Calculations on AuSbPBr [P3m1] (under 0.5 GPa pressure) with DFT-LDA yield a theoretical electronic band gap of 0.0 eV. Calculations on AlNbO$_4$ [Cmmm] ((001)-plane biaxial strain: +2%, cell clamped out of plane) with DFT (PBE) yield a hole eff. mass (directional harmonic avg.) of 1.833 m₀, a total energy per atom referenced to zero strain of 10.64 meV/atom and an average in-plane stress (tensile positive) of 8.107 GPa. Calculations on hcp Ag [P63/mmc] (-1% biaxial strain in the (0001) plane) with EAM (force field) (remark: without LO-TO splitting) yield a highest optical phonon frequency at Γ of 166 1/cm. Calculations on ZrMn$_9$O$_{15}$ [Cm] with PBE+U yield a total magnetic moment per atom of 1.5 μB/atom. With DFT (PBEsol), we obtain for RuWCN [P-6m2] (at 6 GPa) an electronic density of states near the Fermi level (within about 0.2 eV) of 0.637 states/eV per atom. Calculations on W$_2$Mo$_3$ [C2/m] (uniaxial strain ε = +2% along [001]) with DFT (PBE) yield an electronic density of states near the Fermi level (within about 0.2 eV) of 0.573 states/eV per atom, a total energy per atom referenced to zero strain of 5.516 meV/atom and a uniaxial stress (tension positive) of 5.415 GPa. Calculations on Al$_2$NP [P3m1] (-1.5% isotropic strain within the (10-10) plane) with MACE-MPA-0 (machine-learned potential) yield a V/N of 15 Å^3/atom. Calculations on Ba$_2$TaSnO$_6$ [P4/mmm] with MACE-MPA-0 (machine-learned potential) yield a B$_0$ of 99 GPa. Calculations on MgZn2O3 [P63mc] with PBE+D3 yield a ΔE$_f$ of -1.9 eV atom⁻¹. Calculations on Mo$_2$Cr$_2$CN$_3$ [P3m1] ((10-10)-plane biaxial strain: +1.5%, cell clamped out of plane) with DFT (PBE) (remark: doubtful) yield an electronic density of states near the Fermi level (within about 0.2 eV) of 0.515 states/eV per atom, a total energy per atom referenced to zero strain of 10.73 meV/atom and an average in-plane stress (tensile positive) of 12.15 GPa. Calculations on fcc Co with EAM (force field) yield a V/N of 11 Å^3/atom. As measured, it has a volume of 11.13 Å³/atom (291 K, diffraction). Calculations on Ag$_4$CuNiSn$_2$ [Pm] (+0.8% isotropic strain within the (100) plane) with PET-OMat-S (machine-learned potential) yield a V/N of 18 Å^3/atom. With PBE+D3, we obtain for GaAl$_2$As$_3$ [P3m1] a theoretical minimum direct energy gap of 1.019 eV. With CHGNet 0.3.0 (machine-learned potential), we obtain for Hf$_4$C$_3$N [Pm-3m] (+0.8% isotropic strain within the (001) plane) a total energy per atom referenced to zero strain of 2.367 meV/atom and an average in-plane stress (tensile positive) of 3.320 GPa. With rev-vdW-DF2, we obtain for Ru$_3$VO$_6$ [R3] (remark: doubtful) an electronic density of states near the Fermi level (within about 0.2 eV) of 0.691 states/eV per atom. Calculations on Ca2SnO4 [Pbam] with DFT (PBE) yield a calculated density of 4.623 g/cm3, an average nearest-neighbor distance ⟨d$_{NN}$⟩ of 2.183 Å, a unit-cell parameter a of 5.803 Å, a unit cell dimension b of 9.837 Å, a lattice parameter c of 3.308 Å and a ⟨d⟩ from the Ca site to its 6 NNs of 2.406 Å. When it is measured, a = 5.754, b = 9.702, c = 3.266 Å (diffraction, on the paper's own axes). With B3PW91, we obtain for cubic ZnSe (uniaxial strain ε = +2% along [111]) a theoretical minimum direct energy gap of 2.431 eV. Experiment gives unstrained ZnSe (F-43m) a band gap of 2.58 eV (298 K, direct). With DFT (PBE), we obtain for La2BiTiO6 [P4/mmm] (at 8 GPa) a theoretical electronic band gap of 0.0 eV. With DFT (PBE), we obtain for Mo2SSe3 [P-6m2] a theoretical minimum direct energy gap of 0.970 eV. Calculations on In$_3$AlO$_6$ [R3] with DFT (PBEsol) yield a m$_e$* of 0.18 m₀. Calculations on In3V3As8 [Pm] with DFT (PBE) yield a total magnetic moment per atom of 0.1 μB/atom. With GFN1-xTB (tight binding), we obtain for GaB$_3$N$_3$As [Pmm2] a V/N of 12 Å^3/atom. Calculations on Bi$_4$PO$_4$Br [C2/m] with DFT (PBE) yield a calculated density of 8.455 g/cm3, an average nearest-neighbor distance ⟨d$_{NN}$⟩ of 2.410 Å, a unit-cell parameter a of 12.75 Å, a unit cell dimension b of 3.887 Å, a lattice parameter c of 8.222 Å and a conventional-cell β of 102.9 degrees. Calculations on InPb$_3$ [Fm-3m] with LAK yield an electronic density of states near the Fermi level (within about 0.2 eV) of 0.595 states/eV per atom. With DFT (PBEsol), we obtain for hcp Ir [P63/mmc] (+2% biaxial strain in the (0001) plane, other dimensions held) (remark: doubtful) a mean magnitude of the group velocity on the Fermi surface of 4.859 10⁵ m/s. Calculations on rhombohedral Al$_4$C$_3$ (+3% isotropic strain within the (0001) plane) with DFT (PBE) yield a unit-cell parameter a of 3.454 Å, a lattice parameter c of 24.91 Å, a calculated density of 2.786 g/cm3, an average nearest-neighbor distance ⟨d$_{NN}$⟩ of 1.996 Å, a shortest bond length from C to its first coordination sphere of 1.926 Å and a maximum distance from C to its first-shell neighbors of 2.228 Å. In the lab, unstrained Al4C3 (9R, R-3m) shows a = 3.33, c = 24.89 Å (X-ray diffraction). In the lab, unstrained Al4C3 (hexagonal, R-3m) shows a density of 2.99 g/cm³. With DFT (PBE), we obtain for Ba$_2$RuNbO$_6$ [P4/mmm] (+2.4% isotropic strain within the (110) plane) (remark: doubtful) a spin polarization near the Fermi level of -34.83 % and a maximum local spin moment of 1.028 μB. With r2SCAN+rVV10, we obtain for WMo$_3$STe$_7$ [Pm] a ΔE$_f$ of -0.3 eV atom⁻¹. Calculations on ScInN$_2$ [R-3m] with TPSS yield a hole eff. mass (directional harmonic avg.) of 0.412 m₀. Calculations on Al$_2$B$_2$N$_3$P [P3m1] (with the lattice vectors of Ga$_2$B$_2$N$_3$P) with r2SCAN meta-GGA yield a theoretical electronic band gap of 1.1 eV. With DFT (PBEsol), we obtain for Fe$_2$NCl [C2] an electronic density of states near the Fermi level (within about 0.2 eV) of 0.815 states/eV per atom, a mean magnitude of the group velocity on the Fermi surface of 1.434 10⁵ m/s, a spin polarization near the Fermi level of -40.74 % and a maximum local spin moment of 1.631 μB. With DFT (PBE), we obtain for wurtzite BN (+1.5% isotropic strain within the (0001) plane) an ε$_{zz}$ (z normal to the (0001) plane) of -0.164 %.